HSE06@PBE predicts that a (110) film of SrS (about 8 Å thick, with Ca for the outermost Sr) has a calculated lowest direct bandgap of 3.378 eV.
PET-OMat-S+D3(BJ) (machine-learned potential) predicts that ordered Mg₀.₅Cd₀.₅Se (P3m1) has a V/N of 27.3 A^3/atom.
DFT-LDA gives the Mn_Cr defect (7-fold site) in Cr₅Te₈ (C2/m) (1 of 10 replaced) a unit-cell parameter a of 11.21 Å, a unit-cell edge length b of 7.710 Å, a unit cell dimension c of 8.697 Å, an average of the 7 shortest interatomic distances from the doping site of 2.667 Å and a change in average atomic volume of -0.297 %.
PBE+D3(BJ) predicts that Sb substituting for S (site 3 of 4) in ZrSnS4 (P3m1) (2.78% Sb) (remark: doubtful: the moment doesn't fit the electron count, so bands are partly filled on this k-mesh) has a total magnetic moment per cell of 0.556 Bohr magnetons and a maximum local spin moment of 0.122 Bohr magnetons.
HSE gives ordered Ta₁.₅Nb₀.₅O₅ (Amm2) a calculated E_gap of 4.05 eV.
PBE0 predicts that Na₂PS₃ (C2/m) has a calculated largest energy gap near the Fermi level of 4.607 eV and a calculated HOMO-LUMO energy gap ΔE_HL of 4.607 eV.
Tersoff (force field) gives SiO₂ (100) (Pna2₁) (thickness t = 5.1 Å) a γ_surf of 2.34 J/m2. Measurements on SiO2 (phase not stated) find a mean surface energy of 0.287 J/m².
GGA-PBEsol gives InB2N3 (Cmc21) a hole effective mass (harmonic mean over directions) of 0.790 m0 and a mixing energy relative to InN and BN in the P63mc structure of 256.2 meV per atom.
r²SCAN predicts that Pd₃NaO₄ (Pm3̄n) has a unit-cell parameter a of 5.672 Å. When it is measured, a = 5.648 Å (cubic NaPt3O4 type, powder, diffraction).
r2SCAN+D3(BJ) predicts that a 2D sheet of MoW₂S₅Se (Cm) (2-layer slab) has a cleavage energy E_cl of 0.47 J/m2.
SevenNet-l3i5 (machine-learned potential) gives In2Ga2As3Sb (Cm) a V/N of 28.3 A^3/atom.
GGA-PBEsol gives AlP (0001) (R3̄m) (thickness t = 6.6 Å) a γ_surf of 0.81 J/m2.
r²SCAN gives AlGaAsP (P3m1) a V/N of 21.6 A^3/atom.
PET-MAD-S 1.6 (machine-learned potential) gives a neutral Sn vacancy in alpha-SnO (P4/nmm) (32-atom cell, Sn-rich) (remark: doubtful: it includes the strain energy of another functional's geometry) an E_form of 2.51 eV.
rev-vdW-DF2 predicts that GeSb2Te4 (R3m) has a V/N of 31.2 A^3/atom.
GGA-PBEsol predicts that AlAs has a V/N of 22.9 A^3/atom. In the lab, AlAs (F-43m) shows a volume of 22.67 Å³/atom (diffraction).